Computed values

At the DFT-PBE level, BaSrF<sub>4</sub> (space group P4/mmm, no. 123) shows a heat of formation of -3.89 eV/atom. According to DFT-r2SCAN, NiO (space group R-3m, no. 166) has a heat of formation of -1.17 eV/atom. Experimentally, it has a formation enthalpy of -239.7 kJ/mol (powder, 298 K, experimental value from Kubaschewski's thermochemical tables). According to WC, ZrGeSiO<sub>6</sub> (space group P2, no. 3) (remark: doubtful: it includes the strain energy of another functional's geometry) has a heat of formation of -2.44 eV/atom. According to optB88-vdW, CuIn3 (space group C2/m) (remark: doubtful: it includes the strain energy of another functional's geometry) has a heat of formation of 0.11 eV/atom. At the DFT-PBEsol level, Ta<sub>3</sub>NbO<sub>10</sub> (space group Pm, no. 6) shows a heat of formation of -2.86 eV/atom. According to DFT-r2SCAN, SnGeSb<sub>2</sub>Te<sub>5</sub> (space group P1, no. 1) (P1 ordering, 56% unlike pairs) (remark: doubtful: it includes the strain energy of another functional's geometry) has a heat of formation of -0.09 eV/atom. At the SevenNet-0 (machine-learned potential) level, C15 MgZn<sub>2</sub> shows a heat of formation of -0.12 eV/atom. In experiments on MgZn2 (MgZn2 type (C14), P63/mmc), the formation enthalpy is -32.7 kJ/mol (298 K). At the rev-vdW-DF2 level, ZnFeSe<sub>2</sub> (space group P-4m2, no. 115) (remark: not the ground state) shows a heat of formation of -0.19 eV/atom. At the revTPSS level, Au<sub>2</sub>P (space group Fd-3m, no. 227) shows a heat of formation of 0.64 eV/atom. According to DFT-PBE, AgCu<sub>4</sub>NiSn<sub>2</sub> (space group R3m, no. 160) (remark: doubtful: it includes the strain energy of another functional's geometry) has a heat of formation of 0.06 eV/atom. According to DFT-r2SCAN, Ga5SbN4As2 (space group P3m1) has a heat of formation of -0.23 eV/atom. According to MACE-MPA-0 (machine-learned potential), ZrS<sub>2</sub> (space group Fm-3m, no. 225) has a heat of formation of -1.28 eV/atom. Experimentally, ZrS2 (α, P-3m1) has a formation enthalpy of -577.39 kJ/mol (298 K). At the DFT (LDA) level, Cd<sub>6</sub>SeS<sub>2</sub>Te<sub>3</sub> (space group P31m, no. 157) shows a heat of formation of -0.42 eV/atom. According to optB86b-vdW, YScInN<sub>3</sub> (space group I4mm, no. 107) (remark: doubtful: it includes the strain energy of another functional's geometry) has a heat of formation of -1.28 eV/atom. At the DFT-PBEsol level, NbPF (space group Cmmm) shows a heat of formation of -1.17 eV/atom. According to DFT-r2SCAN, Pd<sub>4</sub>GeSi (space group C2/m, no. 12) (remark: doubtful: it includes the strain energy of another functional's geometry) has a heat of formation of -0.53 eV/atom. According to DFT-PBE, CoAgCu<sub>2</sub> (space group Cmmm, no. 65) has a heat of formation of 0.26 eV/atom. According to DFT-PBEsol, LiNbO2S (space group Cc) has a heat of formation of -2.00 eV/atom. At the MACE-MPA-0 (machine-learned potential) level, InGaSe<sub>3</sub> (space group P6<sub>3</sub>/mmc, no. 194) shows a heat of formation of -0.41 eV/atom. At the DFT-PBEsol level, Zr2V3Fe (space group R-3m) shows a heat of formation of -0.15 eV/atom. At the WC level, HfTa<sub>2</sub>C<sub>3</sub> (space group I4/mmm, no. 139) (remark: doubtful: it includes the strain energy of another functional's geometry) shows a heat of formation of -0.86 eV/atom. According to DFT-PBE, SbAlPAs (space group R3m, no. 160) has a heat of formation of -0.09 eV/atom. According to AM05, thortveitite (Sc2Si2O7) (space group C2/m) (remark: doubtful: it includes the strain energy of another functional's geometry) has a heat of formation of -3.15 eV/atom. According to DFT-PBEsol, In<sub>3</sub>PAs<sub>2</sub> (space group Imm2, no. 44) has a heat of formation of -0.19 eV/atom. At the DFT-r2SCAN level, geikielite (MgTiO<sub>3</sub>) shows a heat of formation of -3.29 eV/atom. In experiments on it, the formation enthalpy is -1573 kJ/mol (geikielite, rhombohedral, 298 K). According to DFT (LDA), Mg3P2 (space group Pn-3m) has a heat of formation of -0.45 eV/atom. As measured, Mg3P2 (Ia-3) has a formation enthalpy of -0.9631 eV/atom (298 K, relative to white phosphorus). At the AM05 level, HfCrSb2 (space group P-3m1) (remark: not the ground state; doubtful: it includes the strain energy of another functional's geometry) shows a heat of formation of -0.17 eV/atom. At the DFT-PBEsol level, Pb<sub>2</sub>Sn<sub>2</sub>S<sub>3</sub>Se (space group Cm, no. 8) shows a heat of formation of -0.50 eV/atom. At the MACE-MPA-0 (machine-learned potential) level, CdZnSeTe (space group R3m, no. 160) shows a heat of formation of -0.58 eV/atom. According to DFT (LDA), InHfN2F (space group P-6m2) (remark: doubtful: it includes the strain energy of another functional's geometry) has a heat of formation of -1.09 eV/atom. According to DFT-PBE, NbV2Si6 (space group C2/m) has a heat of formation of -0.41 eV/atom. At the DFT-r2SCAN level, BaReBi<sub>2</sub> (space group I-4m2, no. 119) (remark: doubtful: it includes the strain energy of another functional's geometry) shows a heat of formation of 0.02 eV/atom.